DFT results

Calculations on the (100) surface of TiGeO4 [Pmn21] (8.7 Å film) with HSEsol yield an electron affinity χ of 3.8 eV.
With PW91, we obtain for the (110) surface plane of zinc blende TaC (6.7 Å film) an electron affinity χ of 4.1 eV.
With PBE+D3, we obtain for a sheet of BiSbTe3 [R3m] (1 layer) an electron affinity χ of 4.4 eV.
Calculations on a two-dimensional crystal of Hf1 S4 Sn1 [C2/m] (2 layers) with vdW-DF-cx yield an electron affinity χ of 6.3 eV.
With HSE03, we obtain for a two-dimensional crystal of Sb1 Sc1 Se1 Te2 [R3m] (2 layers) (remark: doubtful) an electron affinity χ of 4.0 eV.
With LDA, we obtain for a two-dimensional crystal of ordered In0.5Ga0.5Se [P3m1] (3 layers) (remark: doubtful) an electron affinity χ of 4.6 eV.
With PBE+D3(BJ), we obtain for a two-dimensional crystal of ordered In0.5Ga0.5S0.5Se0.5 [R3m] (3 layers) (remark: doubtful) an electron affinity χ of 4.7 eV.
Calculations on the (11-20) surface of YAlO3 [R-3c] (5.3 Å film) with GGA-PBE yield an electron affinity χ of 2.3 eV.
With GGA-PBE, we obtain for the (11-20) surface plane of Al1 O3 Sc1 [R3c] (7.6 Å film) an electron affinity χ of 2.8 eV.
Calculations on the (100) surface of HfO2 [P42/nmc] (5.3 Å film) with rev-vdW-DF2 yield an electron affinity χ of 2.5 eV. Measurements on HfO2 (phase not stated) find an electron affinity of 2.5 eV.
Calculations on a sheet of WMoS2Se2 [Pm] (2 layers) with HSE06@PBE yield an electron affinity χ of 3.7 eV.
With GGA-PBEsol, we obtain for the (11-20) surface plane of ordered Cd0.5Hg0.5S0.5Se0.5 [R3m] (8.5 Å film) an electron affinity χ of 4.6 eV.
With HSE, we obtain for a two-dimensional crystal of ordered GeS0.5Se0.5 [Pmc21] (2 layers) (remark: doubtful) an electron affinity χ of 3.2 eV.
Calculations on a thin (11-20)-oriented layer of ordered Ga0.5Al0.5As (about 10 Å thick ({110} on the underlying cubic axes), with P for the outermost As) with GGA-PBE yield an electron affinity χ of 4.4 eV.
With GGA-PBE, we obtain for the (10-10) surface plane of Ga1 N1 (11.0 Å film) an electron affinity χ of 4.0 eV. In experiments on it, the electron affinity is 4.06 eV ((10-10) face, scanning tunnelling spectroscopy in vacuum).
Calculations on the (10-10) surface of In6As3SbP2 [P31m] (6.4 Å film) with AM05 yield an electron affinity χ of 4.0 eV.